According to PBE, YNi2Ge2 [I4/mmm] (remark: without LO-TO splitting) has a top zone-centre optical mode of 253 1/cm.
At the PBEsol level, otavite (cadmium carbonate) (remark: without LO-TO splitting) shows a top zone-centre optical mode of 1389 1/cm. In experiments on CdCO3 (R-3c), the highest zone-centre phonon is 1393 cm⁻¹ (powder, Raman at ambient conditions).